Simulation summary

| compound | symmetry | case | method | remark | theoretical bandgap [eV] | observed |
|---|---|---|---|---|---|---|
| Sb$_{3}$As$_{5}$O$_{14}$ | P$\bar{1}$ | - | PBEsol+D3(BJ) | - | 2.22 | - |
| seifertite (silica) | Pbcn | - | evGW@r2SCAN | - | 9.71 | SiO2 (P3121): band gap 8.6 eV (XPS valence edge plus core-level electron energy loss onset) |
| Na$_{2}$CaBr$_{4}$ | I4/mmm | - | GW (G₀W₀@r2SCAN) | - | 5.76 | - |
| Ti$_{3}$S$_{4}$Te$_{2}$ | C2/m | - | optB88-vdW | - | 0.00 | - |
| rock-salt tin monosulfide | - | at p = 4.5 GPa | LDA | - | 0.00 | SnS (Pnma) at ambient pressure: band gap 1.01 eV (powder, diffuse reflectance spectroscopy) |
| RuCoAg$_{2}$Al$_{6}$ | P3m1 | - | HSE12 | - | 0.00 | - |
| ZrHfSi | I4/mmm | - | WC | - | 0.00 | - |
| Li$_{4}$CdN$_{2}$ | C2/m | +2.4% biaxial strain in (0001), no Poisson relaxation | HSE06 | - | 1.56 | - |
| C4H5N3O5 | P-1 | at 1 GPa | LDA | - | 2.51 | - |
| L12 Fe$_{3}$Ga | Pm$\bar{3}$m | - | AM05+SOC | - | 0.00 | - |
| Ba$_{5}$YC$_{6}$ | C2/m | at p = 1 GPa | PBEsol | - | 0.00 | - |
| Ga3AlPAs3 | Pmm2 | on the lattice of Ga3AlPSb3 | LDA | - | 0.00 | - |
| FePdSe$_{4}$ | C2/m | parallel spins | HSE06 | - | 0.00 | - |
| CrCu2 | I4/mmm | - | LDA | not the ground state; doubtful | 0.00 | - |
| hcp ruthenium | P6$_{3}$/mmc | ε$_{biax}$ = +0.8% in the (0001) plane | sX-LDA | - | 0.00 | unstrained Ru (hexagonal, P63/mmc): band gap 0 eV (a metal, no gap) |
| C$_{5}$H$_{5}$Cl$_{3}$Hf | P2$_{1}$/m | at p = 1.5 GPa | HSE06+D3 | - | 4.86 | - |
| Ta$_{2}$WMo$_{6}$ | C2/m | -2% [001] uniaxial strain | HSE06 | - | 0.00 | - |
| AgCu5Sn2 | Pmm2 | - | HSE12s | - | 0.00 | - |
| GaIn$_{4}$AsSb$_{4}$ | R3m | +0.5% [0001] uniaxial strain | r²SCAN | - | 0.00 | - |
| hexagonal InGaO$_{3}$ | P6$_{3}$/mmc | under +2.25% shear between [1$\bar{1}$00] and [0001] | HSE06 | - | 3.28 | unstrained InGaO3 (β-Ga2O3 type, C2/m): band gap 3.3 eV (approximate) |
| C$_{4}$H$_{20}$B$_{4}$Cl$_{2}$N$_{2}$O$_{6}$ | P$\bar{1}$ | under uniaxial strain of +2.4% in the [010] direction, other dimensions fixed | r2SCAN+D3(BJ) | - | 4.34 | - |
| ZrCoGe | Pnma | - | MS1 | - | 0.00 | - |
| HfTiVN$_{4}$ | Cmc2$_{1}$ | - | HSE06 | - | 0.00 | - |
| HgZn$_{4}$Se$_{2}$Te$_{3}$ | R3m | - | HSE06 | - | 0.67 | - |
| CO2 | P42/mnm | started as P42/mnm | r2SCAN+D3(BJ) | - | 7.29 | - |
| C14H14N4O4 | P-1 | -1.5% biaxial strain in the (001) plane | DD-r2SCANH | - | 4.86 | - |
| MgZnPb4Sn2Se4S4 | Pm | at 8 GPa | HSE06 | - | 0.00 | - |
| TaCuB | Cmcm | at p = 8 GPa | HSE12s | - | 0.00 | - |
| Pt$_{5}$Cu | P$\bar{6}$2m | - | HSEsol | - | 0.00 | - |
| cubic perovskite barium bismuthate | - | - | WC | - | 0.00 | - |
| TaNb2MoC4 | Cm | +1.8% shear strain between [100] and [010] | HSE06 | - | 0.00 | - |
| Ti4TaC5 | I4/m | at 15 GPa | HSE06 | - | 0.00 | - |